First-principles data

| Compound | Symmetry | Case | Functional | Remark | Result | experimental value |
|---|---|---|---|---|---|---|
| Mg2GeO4 | Fddd | - | PBEsol | - | speed of sound (longitudinal, polycrystalline) 6.924 km/s; transverse wave speed c$_T$ in a polycrystalline solid 3.687 km/s; Debye temperature Θ$_D$ from the average sound velocity 549.6 K | Mg2GeO4 (Pnma): transverse speed of sound 4.22 km/s (polycrystal, 98.3% dense, 293 K, ultrasonic); Mg2GeO4 (olivine structure, Pnma): longitudinal speed of sound 7.4 km/s (polycrystal, bulk density 4.028 g/cm3) |
| GaInS$_2$Se | No. 36 | [010] axis strained uniaxially by -0.75% | HSE06+D3(BJ) | - | average volume per atom 22.3 Å³ per atom | - |
| H$_2$AlI$_5$ | No. 1 | - | rVV10 | - | lowest ω$_{opt}$(Γ) (< 0 if imaginary) 31.20 cm-1 | - |
| In$_3$AlAs$_3$Bi | No. 160 | - | HSE06 | - | theoretical band-gap energy 0.00 eV | - |
| ZrCuIn2 | P4/mmm | on the lattice of ZrAgIn2 | r²SCAN | - | DOS within ~0.2 eV of E$_F$ 0.368 states/eV per atom; Fermi velocity averaged over the Fermi surface 5.946 10⁵ m/s | - |
| Ru$_3$V | No. 221 | - | LDA | - | average volume per atom 13.0 Å³ per atom | - |
| V3ZnCu | I4mm | - | r2SCAN+SOC | - | average volume per atom 13.0 Å³ per atom | - |
| V$_3$Ta$_2$TiN$_6$ | No. 156 | - | LDA | - | average volume per atom 9.2 Å³ per atom | - |
| NiWS4 | P2/c | - | PBEsol+DMFT | - | largest lasting magnetic moment of any d shell in the paramagnetic regime 0.142 μB; maximum instantaneous local moment of a d shell 0.988 μB; quasiparticle mass enhancement factor m*/m$_b$ 1.142 | - |
| TaCuAl4 | P4/mmm | - | MACE-MPA-0 (machine-learned potential) | - | average volume per atom 17.4 Å³ per atom | - |
| BC8 silicon | - | - | PBEsol | doubtful: differences from other cells or methods may come from unequal k-meshes, smearings or other settings | lowest ω$_{opt}$(Γ) (< 0 if imaginary) 149.1 cm-1 | - |
| ordered Mg$_{0.5}$Cd$_{0.5}$B$_2$C$_2$ | No. 10 | - | r²SCAN | - | harmonic mean of the directional hole effective masses 0.931 m_e | - |